How well do first-principles methods describe Ga2(TeO3)3·3H2O (R3c)?

Volume
- expt.: 11.62 Å³/atom (295 K, diffraction)
- calculated, DFT-r2SCAN: 11.14 Å³/atom